crystal	space group	case	functional	remark	result	experimental value
(100) Rb4OBr2 surface	#139	8.1 Å thick film	DFT-HSE06	-	ionization energy 2.97 eV	-
NiF3	R-3	(11-20) surface, 7.2 Å film	DFT-HSE06	-	ionization energy 10.33 eV	-
Cd3PbSSe3	#25	copper substituting for lead, 1/4 substitution	DFT-PBEsol	-	energy of substitution 0.34 eV	-
(11-20) CuNb2CS2 surface	#156	6.6 Å thick film	DFT (LDA)	-	E_vac − E_F 4.63 eV	-
(11-20) Zn2Hg2SeTe3 surface	#156	10.9 Å thick film	HSEsol	doubtful: it includes the strain energy of another functional's geometry	γ_surf 0.20 J m-2	-
NbTaC2	#129	-	DFT-HSE06	-	DOS within ~0.2 eV of E_F 0.274 states/eV per atom	-
Sr2B2S5	#1	-	BEEF-vdW	-	calculated largest E_g near the Fermi energy 2.822 eV; calculated occupied-unoccupied gap 2.822 eV	-
Sr2In2O5	C2/m	(100) surface, 4.8 Å film	mBEEF	-	calculated bandgap 1.56 eV	-
SnPb7S8	#123	phosphorus substituting for sulfur (site 3 of 4), 1/16 substitution	PET-MAD-S 1.6 (machine-learned potential)	-	energy of substitution 1.60 eV	-
SnC2O4	C2/c	As substituting for Sn, 1 in 6	DFT-HSE06	-	calculated largest E_g near the Fermi energy 2.293 eV; calculated occupied-unoccupied gap 0.324 eV; net spin magnetisation per cell 1 Bohr magnetons; largest local magnetic moment (spin contribution) 0.055 Bohr magnetons	-
Pt2ZrS2Se4	#8	nanosheet, 2 monolayers	rVV10	-	orientationally averaged effective hole mass (harmonic average) 5.729 m_0	-
(010) ZnMg2Te3 surface	#9	6.7 Å thick film	HSEsol	-	ionization energy 6.22 eV	-
InSbTe3	#62	nanosheet, 1L	BEEF-vdW	-	calculated bandgap 0.68 eV	-
ZnSe	-	lead substituting for zinc, doped with 12.5% lead	DFT (LDA)	-	calculated occupied-unoccupied gap 0.000 eV	-
BaO	-	(10-10)-oriented slab, about 8 Å thick, with lead in place of the outermost barium	HISS+SOC	doubtful: the step to a band edge, which was taken from another method's bands, may not hold here	ionization energy 5.65 eV	-
Sr2CuO2At	R-3m	neutral Cu-on-At antisite, 42-atom cell, from the pure elements	DFT-HSE06	-	E_f 4.02 eV	-
In2Se	C2/m	(110) surface, 7.8 Å film	DFT-PBEsol	-	average distance from each atom to its closest neighbor 2.701 angstrom; film thickness measured between the outermost atomic centers 7.396 angstrom; minimum interatomic distance 2.655 angstrom	-
Cr3Ag3Rb6Se2Cl16	#1	middle dopant pair	DFT-HSE06	doubtful: the run may have ended in a false, metastable or unconverged electronic or spin state	calculated largest E_g near the Fermi energy 0.976 eV; calculated occupied-unoccupied gap 0.976 eV; net spin magnetisation per cell 9 Bohr magnetons	-
Fe2P2O7	#12	-	DFT-r2SCAN	-	magnetic moment per atom 0.73 Bohr magnetons per atom	-
(010) Ag3TeSe4 surface	#31	14.5 Å thick film	r²SCAN+SOC	-	E_vac − E_F 5.57 eV	-
Sn3TaTe5SSe2	#6	-	DFT (LDA)	doubtful: it includes the strain energy of another functional's geometry	energy of mixing ΔE_mix (reference states: TaSn3S6Se2 and TaSn3Te6Se2, both in space group Pm) -12.70 meV per atom	-
YbCu4Al8	Immm	neutral Al vacancy (14-fold site), 26-atom cell, from the pure elements	PET-OMat-S (machine-learned potential)	-	E_f 0.87 eV	-
LiCuAl2Se4	I-4	neutral Li vacancy, 64-atom cell	DFT-r2SCAN	doubtful: the moment doesn't fit the electron count, so bands are partly filled on this k-mesh	net spin magnetisation per cell 0.751 Bohr magnetons; largest local magnetic moment (spin contribution) 0.081 Bohr magnetons	-
ZnSiO3 ilmenite	-	-	DFT-HSE06	-	volume per atom 9.0 Å³/atom	ZnSiO3 (C2/c): volume = 11.05 Å³/atom (diffraction)
Ru7Nb2Ta2Ti3	#6	neutral tantalum vacancy (site 1 of 2), cell size N_atoms = 28	DFT-r2SCAN	-	DOS within ~0.4 eV of E_F 0.594 states/eV per atom	-
Li2AgAsS4	I-42m	(100) surface, 11.1 Å film	DFT-HSE06	-	calculated bandgap 2.38 eV	-
Sr2Ru3O8	C2/m	(110) surface, 5.4 Å film	DFT-r2SCAN	-	γ_surf 0.94 J m-2	-
NbTa4C4	#87	-	DFT-HSE06	-	DOS within ~0.2 eV of E_F 0.279 states/eV per atom	-
SiAsS	#2	-	r²SCAN+D3(BJ)	-	electron effective mass m* 0.65 m_0	-
Al2Au8Mg	#2	silicon substituting for aluminum, 1/6 substitution	DFT-HSE06	doubtful	energy of substitution 1.58 eV	-
GaInTe2	#164	nanosheet, 1L	optB88-vdW	doubtful	ionization energy 5.52 eV	-
Zn2Hg3Cd2Te7	#8	neutral tellurium vacancy (site 2 of 7), 42-atom cell, chemical potentials of the pure elements	vdW-DF3-opt1	doubtful: it includes the strain energy of another functional's geometry	E_f 1.38 eV	-